DFT results

Q: What does PET-OMAD-S (machine-learned potential) give for monoclinic NbMo3 [P2/m] (remark: without LO-TO splitting)?
A: The highest optical phonon frequency at Γ is 255 cm^-1.

Q: What does PET-OMat-S (machine-learned potential) give for Cu3Au-type MnNi3 (remark: without LO-TO splitting)?
A: The highest optical phonon frequency at Γ is 287 cm^-1.

Task: estimate the PBE+D3(BJ) result for hexagonal ordered W0.5Mo0.5S2 [P-6m2] (+1.5% (0001) biaxial strain) (remark: without LO-TO splitting).
Answer: highest optical phonon frequency at Γ 460 cm^-1

Task: estimate the PBEsol result for hexagonal Au2AlSn [P-6m2] (remark: without LO-TO splitting).
Answer: highest optical phonon frequency at Γ 205 cm^-1

Q: What does vdW-DF-cx give for theta-CuGa2 [P4/mmm] (-2.25% (001) biaxial strain) (remark: without LO-TO splitting)?
A: The highest optical phonon frequency at Γ is 234 cm^-1.

Task: estimate the MACE-MPA-0 (machine-learned potential) result for monoclinic CoZnO2 [Cm] (remark: without LO-TO splitting).
Answer: highest optical phonon frequency at Γ 484 cm^-1

Task: estimate the PET-OMAD-S (machine-learned potential) result for sinoite (Si2N2O) (at p = 4 GPa) (remark: without LO-TO splitting).
Answer: highest optical phonon frequency at Γ 1060 cm^-1

Task: estimate the revPBE result for wurtzite CuCl [P63mc] (+0.8% uniaxial strain along [1-100]) (remark: without LO-TO splitting).
Answer: highest optical phonon frequency at Γ 219 cm^-1
Experiment gives unstrained CuCl (F-43m) a highest zone-centre phonon of 166 cm⁻¹ (4.2 K, inelastic neutron scattering).

Q: What does MACE-MPA-0 (machine-learned potential) give for Ga2AlN2P [P3m1] (remark: without LO-TO splitting)?
A: The highest optical phonon frequency at Γ is 582 cm^-1.

Q: What does PET-MAD-S 1.6 (machine-learned potential) give for trigonal CdHfMoO6 [P312] (remark: without LO-TO splitting)?
A: The highest optical phonon frequency at Γ is 754 cm^-1.

Task: estimate the PET-OMAD-S (machine-learned potential) result for ScAg [P4/nmm] (remark: without LO-TO splitting).
Answer: highest optical phonon frequency at Γ 212 cm^-1

Q: What does PBEsol give for orthorhombic ordered W0.25Mo0.75 [Cmmm] (uniaxially strained by -4.5% along [010]) (remark: without LO-TO splitting)?
A: The highest optical phonon frequency at Γ is 268 cm^-1.

Task: estimate the MACE-MPA-0 (machine-learned potential) result for monoclinic NiAg2Hg [C2/m] (remark: without LO-TO splitting).
Answer: highest optical phonon frequency at Γ 172 cm^-1

Task: estimate the PET-OMat-S (machine-learned potential) result for rhombohedral NiAgAl2 [R3m] (remark: without LO-TO splitting).
Answer: highest optical phonon frequency at Γ 345 cm^-1

Q: What does PBE give for rhombohedral MgHfBi2 [R-3m] (remark: without LO-TO splitting)?
A: The highest optical phonon frequency at Γ is 185 cm^-1.

Task: estimate the MACE-MPA-0 (machine-learned potential) result for orthorhombic MnFe2Co [Pmmm] (remark: without LO-TO splitting).
Answer: highest optical phonon frequency at Γ 279 cm^-1